{"formula": "ordered LaMg1.5Cd0.5", "sg": "P6_3/mmc, hexagonal", "xc": "r2SCAN meta-GGA", "largest atomic magnetic moment [Bohr magnetons]": 0.13, "spontaneous magnetization [T]": 0.05, "modulus of the electron spin polarization P(E_F) [%]": 5, "energy change from FM to the most stable non-FM ordering [meV per magnetic atom]": 4}
{"formula": "Cs2SnVBr6", "sg": "Fm-3m", "xc": "r²SCAN+U+rVV10", "largest atomic magnetic moment [Bohr magnetons]": 2.59, "spontaneous magnetization [T]": 0.00, "energy change from FM to the most stable non-FM ordering [meV per magnetic atom]": -2.9}
{"formula": "Nb3V2Ga3H", "sg": "P6_3/mcm, hexagonal", "xc": "r2SCAN meta-GGA", "largest atomic magnetic moment [Bohr magnetons]": 1.24, "spontaneous magnetization [T]": 0.00, "modulus of the electron spin polarization P(E_F) [%]": 0.0, "energy change from FM to the most stable non-FM ordering [meV per magnetic atom]": -66.6}
{"formula": "Na4Hf3F15", "sg": "R-3", "xc": "r2SCAN meta-GGA", "remark": "the magnetic order is undecided", "largest atomic magnetic moment [Bohr magnetons]": 0.12, "spontaneous magnetization [T]": 0.04, "modulus of the electron spin polarization P(E_F) [%]": 100}
{"formula": "Rb2NiF5", "sg": "P4/mmm", "xc": "r²SCAN+U", "largest atomic magnetic moment [Bohr magnetons]": 0.91, "spontaneous magnetization [T]": 0.00, "energy change from FM to the most stable non-FM ordering [meV per magnetic atom]": -73}
{"formula": "Ba2PtBi", "sg": "Fm-3m, cubic", "xc": "r2SCAN meta-GGA", "largest atomic magnetic moment [Bohr magnetons]": 0.18, "spontaneous magnetization [T]": 0.04, "modulus of the electron spin polarization P(E_F) [%]": 51, "energy change from FM to the most stable non-FM ordering [meV per magnetic atom]": 7}
{"formula": "MgVN2", "sg": "R-3m", "xc": "r2SCAN meta-GGA", "largest atomic magnetic moment [Bohr magnetons]": 0.83, "spontaneous magnetization [T]": 0.00, "modulus of the electron spin polarization P(E_F) [%]": 0.0, "energy change from FM to the most stable non-FM ordering [meV per magnetic atom]": -8}
{"formula": "Mo5Ni3P4", "sg": "Pm, monoclinic", "xc": "r2SCAN meta-GGA", "remark": "the magnetic order is undecided", "largest atomic magnetic moment [Bohr magnetons]": 0.32, "spontaneous magnetization [T]": 0.00, "modulus of the electron spin polarization P(E_F) [%]": 0.0, "energy change from FM to the most stable non-FM ordering [meV per magnetic atom]": -1}
{"formula": "LaYb3Pd4", "sg": "Im-3m", "xc": "r2SCAN meta-GGA", "remark": "the magnetic order is undecided", "largest atomic magnetic moment [Bohr magnetons]": 0.26, "spontaneous magnetization [T]": 0.05, "modulus of the electron spin polarization P(E_F) [%]": 73, "energy change from FM to the most stable non-FM ordering [meV per magnetic atom]": 0.0}
{"formula": "TiPtAl", "sg": "P6_3/mmc, hexagonal", "xc": "r2SCAN meta-GGA", "largest atomic magnetic moment [Bohr magnetons]": 0.40, "spontaneous magnetization [T]": 0.00, "modulus of the electron spin polarization P(E_F) [%]": 0.0, "energy change from FM to the most stable non-FM ordering [meV per magnetic atom]": -5}
{"formula": "La3Cd5Zn", "sg": "P-62m, hexagonal", "xc": "r2SCAN meta-GGA", "remark": "the magnetic order is undecided", "largest atomic magnetic moment [Bohr magnetons]": 0.07, "spontaneous magnetization [T]": 0.02, "modulus of the electron spin polarization P(E_F) [%]": 5, "energy change from FM to the most stable non-FM ordering [meV per magnetic atom]": 3}
{"formula": "CsScI3", "sg": "P6_3/mmc, hexagonal", "xc": "r²SCAN+rVV10", "largest atomic magnetic moment [Bohr magnetons]": 0.43, "spontaneous magnetization [T]": 0.00, "energy change from FM to the most stable non-FM ordering [meV per magnetic atom]": -19}
{"formula": "YCoH4", "sg": "Cmcm, orthorhombic", "xc": "r2SCAN meta-GGA", "largest atomic magnetic moment [Bohr magnetons]": 1.22, "spontaneous magnetization [T]": 0.00, "energy change from FM to the most stable non-FM ordering [meV per magnetic atom]": -169}
{"formula": "OsOCl2", "sg": "Immm, orthorhombic", "xc": "r2SCAN meta-GGA", "largest atomic magnetic moment [Bohr magnetons]": 0.38, "spontaneous magnetization [T]": 0.00, "energy change from FM to the most stable non-FM ordering [meV per magnetic atom]": -39}
{"formula": "zinc-blende manganese selenide", "xc": "HSE06 hybrid DFT", "largest atomic magnetic moment [Bohr magnetons]": 4.40, "spontaneous magnetization [T]": 0.00, "energy change from FM to the most stable non-FM ordering [meV per magnetic atom]": -83}
{"formula": "YAl2C2", "sg": "P63/mmc", "xc": "r2SCAN meta-GGA", "remark": "the magnetic order is undecided", "largest atomic magnetic moment [Bohr magnetons]": 0.20, "spontaneous magnetization [T]": 0.07, "modulus of the electron spin polarization P(E_F) [%]": 23}
{"formula": "Tl2NiMnO6", "sg": "P2_1/c, monoclinic", "xc": "HSE06 hybrid DFT", "largest atomic magnetic moment [Bohr magnetons]": 2.71, "spontaneous magnetization [T]": 0.54, "energy change from FM to the most stable non-FM ordering [meV per magnetic atom]": 3}
{"formula": "KBaNiGa", "sg": "Cmcm", "xc": "r2SCAN meta-GGA", "largest atomic magnetic moment [Bohr magnetons]": 0.06, "spontaneous magnetization [T]": 0.03, "modulus of the electron spin polarization P(E_F) [%]": 0.0}
{"formula": "MgMnGe", "sg": "P4/nmm, tetragonal", "xc": "r²SCAN+rVV10", "largest atomic magnetic moment [Bohr magnetons]": 3.55, "spontaneous magnetization [T]": 0.00, "modulus of the electron spin polarization P(E_F) [%]": 0.0, "energy change from FM to the most stable non-FM ordering [meV per magnetic atom]": -149, "measured": "ordered moment 2.9 μB (powder, for Mn, 2 K, neutron diffraction)"}
{"formula": "KVOBr2", "sg": "P4/mmm, tetragonal", "xc": "r²SCAN+rVV10", "remark": "the magnetic order is undecided", "largest atomic magnetic moment [Bohr magnetons]": 1.50, "spontaneous magnetization [T]": 0.22, "modulus of the electron spin polarization P(E_F) [%]": 100, "energy change from FM to the most stable non-FM ordering [meV per magnetic atom]": 0.0}
{"formula": "Li3MnOF3", "sg": "Pmmn, orthorhombic", "xc": "r²SCAN+U", "largest atomic magnetic moment [Bohr magnetons]": 4.07, "spontaneous magnetization [T]": 0.00, "energy change from FM to the most stable non-FM ordering [meV per magnetic atom]": -88}
{"formula": "NaCuP", "sg": "P6_3/mmc, hexagonal", "xc": "r2SCAN meta-GGA", "remark": "the magnetic order is undecided", "largest atomic magnetic moment [Bohr magnetons]": 0.07, "spontaneous magnetization [T]": 0.04, "modulus of the electron spin polarization P(E_F) [%]": 2}
{"formula": "Li2FeVO4", "sg": "P1, triclinic", "xc": "r²SCAN+U", "largest atomic magnetic moment [Bohr magnetons]": 3.92, "spontaneous magnetization [T]": 0.00, "energy change from FM to the most stable non-FM ordering [meV per magnetic atom]": -120}
{"formula": "NaMnAs", "sg": "P4/nmm, tetragonal", "xc": "r²SCAN+rVV10", "largest atomic magnetic moment [Bohr magnetons]": 3.93, "spontaneous magnetization [T]": 0.00, "energy change from FM to the most stable non-FM ordering [meV per magnetic atom]": -474, "measured": "ordered moment 4 μB (tetragonal Cu2Sb-type, powder, for Mn, neutron diffraction)"}